{"compound": "ZnI2", "space_group": "No. 122", "method": "r2SCAN+rVV10", "volume [Å³ per atom]": 36.1}
{"compound": "Cs2ZrF6", "space_group": "No. 164", "method": "DFT-r2SCAN", "volume [Å³ per atom]": 19.7, "experiment": "volume = 19.81 Å³/atom (diffraction)"}